{"compound": "Fe2Mo3O8", "space_group": "P63mc", "method": "HSE06", "unit-cell parameter a [angstrom]": 5.743, "lattice constant c [angstrom]": 10.137, "experiment": "a = 5.782, c = 10.053 Å (kamiokite)"}
{"compound": "α-chromia", "method": "MS2", "volume [Å³ per atom]": 9.6, "experiment": "volume 9.64 Å³/atom (diffraction)"}
{"compound": "cochromite (cobalt chromite)", "method": "HSE06", "unit-cell parameter a [angstrom]": 8.329, "experiment": "a = 8.32 Å (spinel)"}
{"compound": "hcp cadmium", "space_group": "P6₃/mmc", "method": "PBEsol", "K0 [GPa]": 58, "experiment": "bulk modulus 46.7 GPa (300 K)"}
{"compound": "1T-platinum disulfide", "method": "HSEsol", "ω_max(Γ) with LO-TO splitting [cm^-1]": 355}
{"compound": "1T-HfTe2", "space_group": "P-3m1", "method": "r2SCANh", "θD [K]": 154}
{"compound": "NaCl-type uranium nitride", "method": "revTPSS", "net magnetic moment μ [μ_B/atom]": 0.65}
{"compound": "zinc-blende indium antimonide", "space_group": "F4̄3m", "method": "r2SCAN+rVV10, at 300 K with vibrations", "volume [Å³ per atom]": 34.9, "experiment": "volume 33.85 Å³/atom (diffraction)"}
{"compound": "B1 yttrium nitride", "method": "vdW-DF3-opt2", "enthalpy of formation [eV atom⁻¹]": -1.95, "experiment": "formation enthalpy -299.2 kJ/mol (cubic, 298 K)"}
{"compound": "strontium tetraborate (SrB₄O₇)", "space_group": "Pmn2₁", "method": "r2SCAN+D4", "volume [Å³ per atom]": 8.3, "experiment": "volume 8.42 Å³/atom (diffraction)"}
{"compound": "chalcopyrite copper indium sulfide", "method": "LAK", "unit-cell parameter a [angstrom]": 5.614, "lattice constant c [angstrom]": 11.332, "experiment": "a = 5.528, c = 11.08 Å (chalcopyrite, 298 K)"}
{"compound": "Tl-2212 (Tl₂Ba₂CaCu₂O₈)", "space_group": "I4/mmm", "method": "AM05", "longitudinal sound velocity [km s⁻¹]": 4.45, "shear-wave speed [km s⁻¹]": 2.48, "θD [K]": 334, "experiment": "Debye temperature 260 K (calorimetric)"}
{"compound": "alpha-Bi2O2(SeO3)", "space_group": "Aem2", "method": "LDA", "volume [Å³ per atom]": 15.2, "experiment": "volume 15.91 Å³/atom (293 K, diffraction)"}
{"compound": "C40 chromium disilicide", "method": "revTPSS", "volume [Å³ per atom]": 11.6, "experiment": "volume 12.02 Å³/atom (diffraction)"}
{"compound": "B1 lead sulfide", "method": "r2SCANh", "unit-cell parameter a [angstrom]": 5.964, "experiment": "a = 5.94 Å (300 K)"}
{"compound": "Li₂In₂GeS₆", "space_group": "Cc", "method": "optB88-vdW", "unit-cell parameter a [angstrom]": 12.296, "length of lattice vector b [angstrom]": 7.110, "lattice constant c [angstrom]": 12.272, "β [degrees]": 110.40, "experiment": "a = 12.165, b = 7.084, c = 12.131 Å (single crystal, 296 K, single-crystal diffraction, on the paper's own axes)"}